DFT results

| compound | space group | case | method | remark | result | measured |
|---|---|---|---|---|---|---|
| VPd3 | #194 | - | r2SCAN | - | density of states within about 0.2 eV of the Fermi level 0.682 states/eV per atom; spin polarisation near the Fermi level 61.91 %; shear modulus (Hill average) 62.15 GPa; Young's modulus (Hill average) 166.8 GPa; elastic constant C11 267.3 GPa; elastic constant C12 125.6 GPa | VPd3 (I4/mmm): shear modulus = 75.5 GPa (ultrasonic sound velocities at 10 MHz) |
| Co2PdNi6 | #12 | - | r2SCAN+rVV10 | - | density of states within about 0.2 eV of the Fermi level 1.010 states/eV per atom; spin polarisation near the Fermi level -74.64 %; largest spin moment on one atom 2.027 μB | - |
| CdZnTe2 | Amm2 | - | r2SCAN | - | density of states within about 0.2 eV of the Fermi level 0.236 states/eV per atom; mean Fermi velocity 5.197 10⁵ m/s | - |
| Pb2ZnSnTe4 | #10 | - | PBEsol | - | density of states within about 0.2 eV of the Fermi level 0.169 states/eV per atom | - |
| PbHgZnTe3 | #107 | - | OFR2 | - | density of states within about 0.2 eV of the Fermi level 0.517 states/eV per atom | - |
| TaSn2S3Se3 | #156 | with the lattice vectors of TaPt2S3Se3 | r2SCAN+D3(BJ) | - | density of states within about 0.2 eV of the Fermi level 0.218 states/eV per atom | - |
| Pt7Al | #225 | at a pressure of 4 GPa | LDA | doubtful | density of states within about 0.2 eV of the Fermi level 1.023 states/eV per atom | - |
| Ce2CuO4 | I4/mmm | - | PBEsol | - | density of states within about 0.2 eV of the Fermi level 1.340 states/eV per atom; spin polarisation near the Fermi level 80.90 %; largest spin moment on one atom 0.568 μB | - |
| Sc2Ag | #139 | with the lattice vectors of Ti2Ag | PBEsol | - | density of states within about 0.2 eV of the Fermi level 1.426 states/eV per atom; mean Fermi velocity 2.796 10⁵ m/s | - |
| Sc2ZrCo3 | #123 | - | HSE06 | doubtful | density of states within about 0.2 eV of the Fermi level 0.321 states/eV per atom; spin polarisation near the Fermi level 33.54 % | - |
| B2 TiRu | #221 | +4.5% shear deformation between [110] and [001] | PBEsol | - | density of states within about 0.2 eV of the Fermi level 0.254 states/eV per atom; mean Fermi velocity 7.279 10⁵ m/s; energy relative to the unstrained cell 8.171 meV/atom; shear stress 4.154 GPa | - |
| GeSi6C3 | #160 | at a pressure of 4.5 GPa | HSE06 | - | density of states within about 0.2 eV of the Fermi level 0.212 states/eV per atom | - |
| Zn8AlGa | C2/m | -1.5% biaxial strain in the (001) plane | PBEsol | - | density of states within about 0.2 eV of the Fermi level 0.304 states/eV per atom; mean in-plane stress, positive in tension -1.069 GPa | - |
| ScRhPtSn | #119 | (110) biaxial strain, ε = +3% | MVS | - | density of states within about 0.2 eV of the Fermi level 0.418 states/eV per atom; mean Fermi velocity 2.818 10⁵ m/s | - |
| ScSi2 | I4/mmm | - | PBEsol | - | density of states within about 0.2 eV of the Fermi level 0.985 states/eV per atom; mean Fermi velocity 4.105 10⁵ m/s; energy relative to the Cmcm structure 234.0 meV/atom | - |
| ScTaPt4Ga2 | P-6m2 | - | HSE12s+SOC | - | density of states within about 0.2 eV of the Fermi level 0.339 states/eV per atom | - |